Calculated properties

compound, symmetry, theory, computed band gap with spin-orbit coupling [eV], lab value
Pd3AuBi8, R-3, r2SCAN+rVV10, 0.00, -
ZrMn6Ge5Sb, P-6m2, DFT (r2SCAN), 0.00, -
BaSrCmNbO6, P-1, DFT (r2SCAN), 2.08, -
RaTeSe2, Pm, hybrid DFT (HSE06), 0.00, -
ordered Sc0.125Al0.875N, Cm, hybrid DFT (HSE06), 5.34, -
MgMnAu4Al2 intermetallic, R-3m, DFT (r2SCAN), 0.00, -
Sc5Sb4Se, Immm, DFT (r2SCAN), 0.00, -
Ni2Pt3Zn, P4/mmm, DFT (r2SCAN), 0.00, -
RhIr2Al4 intermetallic, R-3m, DFT (r2SCAN), 0.00, -
Ti5TaRh2 intermetallic, I4/mmm, DFT (r2SCAN), 0.00, -
magnesium iridium germanide Mg8IrGe2, C2/m, DFT (r2SCAN), 0.00, -
ZrAgAu intermetallic, P-6m2, DFT (r2SCAN), 0.00, -
cerium actinium uranium nitride CeAc2UN4, P2/m, DFT (r2SCAN), 0.00, -
hafnium palladium antimonide HfPd7Sb2, I4/mmm, DFT (r2SCAN), 0.00, -
actinium palladium phosphide AcPdP, P-6m2, hybrid DFT (HSE06), 0.00, -
LiRaPo2, P4/nmm, hybrid DFT (HSE06), 0.00, -
Bi2AuSe2, P21/m, hybrid DFT (HSE06), 0.00, -
SrCuBi intermetallic, P-6m2, hybrid DFT (HSE06), 0.00, -
Hf2WGa2, P4/mbm, DFT (r2SCAN), 0.00, -
Ag3SnBr2F6, C2/m, DFT (r2SCAN), 0.00, -
ordered AuIn0.5Ga0.5, C2/m, DFT (r2SCAN), 0.00, -
barium aluminum bismuth arsenide Ba2AlBiAs, P2_1/m, hybrid DFT (HSE06), 0.00, -
strontium indium silicide Sr3In2Si4, C2/m, hybrid DFT (HSE06), 0.00, -
magnesium ruthenium iridium antimonide MgRuIrSb, F-43m, DFT (r2SCAN), 0.00, -
Ag2Au2Bi intermetallic, C2/m, DFT (r2SCAN), 0.00, -
ZrCoIrGa, F-43m, DFT (r2SCAN), 0.00, -
HfZrCTe, P-6m2, DFT (r2SCAN), 0.00, -
ikunolite (Bi4S3), R-3m, hybrid DFT (HSE06), 0.00, -
IrSnP, P21/c, hybrid DFT (HSE06), 0.00, -
ordered InSb0.5As0.5, P-4m2, r2SCAN+rVV10, 0.00, "InSb0.5As0.5 (alloy, zinc blende, F-43m): band gap = 0.11 eV (film, 5 K, magneto-infrared transmission)"
nickel platinum silicide Ni2PtSi, Fmmm, hybrid DFT (HSE06), 0.00, -
ordered Hf0.75Zr0.25Co2, R3m, DFT (r2SCAN), 0.00, -